- orthorhombic MnFeNi (Imm2, No. 44): MEAM (force field) cell volume per atom 11.8 A^3/atom
- YPbPS (P4/mmm), -1.5% biaxial strain in the (001) plane: r²SCAN+rVV10 cell volume per atom 23.6 A^3/atom
- tetragonal Cs2NaAuCl6 (I4/mmm, No. 139), under 3 GPa pressure: DFT (PBE) cell volume per atom 27.8 A^3/atom
- cubic CdTe2 (Pa-3, No. 205): DFT-LDA cell volume per atom 29.2 A^3/atom
- CuAu-ordered Ga0.5Al0.5N: DFT (PBE) cell volume per atom 11.2 A^3/atom
- trigonal Au3In4Sn2 (P3m1, No. 156): DFT (PBEsol) cell volume per atom 23.8 A^3/atom
- fluorite-type CoSi2: DFT (PBEsol) cell volume per atom 12.6 A^3/atom; vs measured: volume = 12.87 Å³/atom (diffraction)
- ZnSnN2 (R3m): PBE+D3(BJ) cell volume per atom 13.9 A^3/atom
- monoclinic PdIrGeSi (Pm, No. 6): DFT (PBE) cell volume per atom 15.6 A^3/atom
- trigonal ordered HgS0.5Te0.5 (P3m1, No. 156), (0001) in-plane biaxial strain of -0.5%: WC cell volume per atom 29.8 A^3/atom
- monoclinic V4Au2Sn2Si5 (C2/m, No. 12): DFT (PBE) cell volume per atom 17.0 A^3/atom
- trigonal PdMn2 (P-3m1, No. 164): PET-OMat-S (machine-learned potential) (remark: not the ground state) cell volume per atom 14.6 A^3/atom
- tetragonal Ga2AlP3 (I-4m2, No. 119): DFT (PBE) cell volume per atom 20.9 A^3/atom
- NaLiSi2 (Imm2): MACE-MPA-0 (machine-learned potential) (remark: doubtful: it relaxed to a cell whose proportions differ from the given one's by over 8%) cell volume per atom 23.7 A^3/atom
- orthorhombic Sn2CSi5 (Cmm2, No. 35): r2SCAN meta-GGA cell volume per atom 20.4 A^3/atom
- rhombohedral In2GaAlO6 (R3, No. 146), (11-20) in-plane biaxial strain of +2%: DFT (PBEsol) cell volume per atom 11.1 A^3/atom
- tetragonal Y2CoSn8 (P4/mmm, No. 123): DFT (PBEsol) cell volume per atom 24.7 A^3/atom
- hcp Au (P63/mmc, No. 194): SevenNet-l3i5 (machine-learned potential) cell volume per atom 18.2 A^3/atom; vs measured: volume = 17.77 Å³/atom (diffraction)
- simple cubic Sn: PET-MAD-S 1.6 (machine-learned potential) cell volume per atom 28.6 A^3/atom; vs measured: Sn (I41/amd): volume = 27.05 Å³/atom (diffraction)
- monoclinic Pt3Se2Te4 (C2/m, No. 12), ordered, space group C2/m, 50% unlike pairs: r²SCAN+D3(BJ) cell volume per atom 23.9 A^3/atom
- trigonal ordered Si0.5Ge0.25Sn0.25 (P3m1, No. 156): GFN1-xTB (tight binding) cell volume per atom 24.9 A^3/atom
- ScAlO3 (R3c): DFT (PBE) cell volume per atom 10.0 A^3/atom; vs measured: ScAlO3 (Pnma): volume = 9.30 Å³/atom (283 K, diffraction)
- NaGaS2 (I4/mcm): PET-OMat-S (machine-learned potential) cell volume per atom 20.8 A^3/atom
- tetragonal RbScRu2O6 (I-42m, No. 121): SevenNet-l3i5 (machine-learned potential) cell volume per atom 12.0 A^3/atom
- Ga2PSb (P-4m2): PET-OMAD-S (machine-learned potential) cell volume per atom 24.0 A^3/atom
- Mg4ZnO5 (I4/mmm): MACE-MPA-0 (machine-learned potential) cell volume per atom 9.8 A^3/atom
- TiN, -1.5% uniaxial deformation along [001]: GFN1-xTB (tight binding) cell volume per atom 9.1 A^3/atom; vs measured: unstrained TiN (Fm-3m): volume = 9.51 Å³/atom (diffraction)
- monoclinic MgZn3Cd2O6 (Cm, No. 8), (100) in-plane biaxial strain of +2%: PW91 cell volume per atom 13.9 A^3/atom
- tetragonal RuNiAl2 (P4/mmm, No. 123), (001) in-plane biaxial strain of +1%: PET-OMat-S (machine-learned potential) cell volume per atom 13.0 A^3/atom
- hexagonal CaPd5 (P6/mmm, No. 191), (0001) in-plane biaxial strain of -0.8%: r2SCAN meta-GGA cell volume per atom 17.7 A^3/atom; vs measured: unstrained CaPd5 (P6/mmm): volume = 16.15 Å³/atom (diffraction)
- hexagonal MoN (P63/mmc, No. 194): DFT (PBEsol) cell volume per atom 9.8 A^3/atom; vs measured: MoN (P63mc): volume = 10.01 Å³/atom (diffraction)
- rhombohedral CuAl (R-3m, No. 166): DFT (PBE) cell volume per atom 14.0 A^3/atom; vs measured: CuAl (C2/m): volume = 14.03 Å³/atom (diffraction)